Simulation summary

[r²SCAN] In7Pd16La6 (Fm-3m, cubic): compression modulus = 97 GPa
[r²SCAN] SnZnCa2 (Fm-3m, cubic): calculated Eg = 0.00 eV
[r²SCAN] Lu2Zn4HfO4S5 (I-4m2), (001) surface: surface formation energy = 0.83 J m-2
[r²SCAN] MoNb4Te4 (I4/m, tetragonal): shear modulus = 33 GPa, elastic modulus = 84 GPa
[GGA-PBEsol] (0001)-oriented Ti3Zr4Ge2C6 surface (P6_3/mmc, hexagonal): work function φ = 5.01 eV
[r2SCAN+rVV10] AgLiF4 (Cmc2_1, orthorhombic): calculated min. direct gap = 1.65 eV
[r²SCAN] LiIr3Ge2 (Pnma), (210) surface: work function φ = 4.65 eV
[GGA-PBEsol] (0001)-oriented CuPt14Ge surface (R3m, rhombohedral): surface formation energy = 1.60 J m-2
[r2SCAN+rVV10] (051)-oriented Al2Be3CdHg2Cu2Te10 surface (C2, monoclinic): surface formation energy = 0.49 J m-2
[r²SCAN] Sc2Mo3N6 (P63/mcm): calculated min. direct gap = 0.23 eV
[r²SCAN] CaGe4O9 (P321): atomic volume = 12.2 Å^3/atom
[r²SCAN] Ti4ON3 (Pm-3m, cubic): magnetization M = 0.00 μ_B/atom
[a learned potential, on a structure that the potential relaxed and DFT didn't] Ta8BaC8 (P-42m, tetragonal): MLIP-relaxed volume (no DFT relaxation) = 14.49 Å^3/atom, MLIP formation energy (MLIP-relaxed structure, no DFT relaxation) = -0.503 eV/atom, energy relative to competing phases from a machine-learning potential, on a geometry optimized with the potential but not with DFT = 190 meV atom⁻¹
[r²SCAN] Ag3ThO4 (Pm-3n): calculated Eg = 0.00 eV
[HSE06] SnO2 (Pbcn, orthorhombic): atomic volume = 11.9 Å^3/atom [experiment: SnO2 (P42/mnm): volume = 11.97 Å³/atom (diffraction)]
[GGA-PBEsol] (10-12)-oriented Al3Pd surface (P6_3/mmc, hexagonal) (remark: perhaps lowered by a distortion): surface formation energy = 0.77 J m-2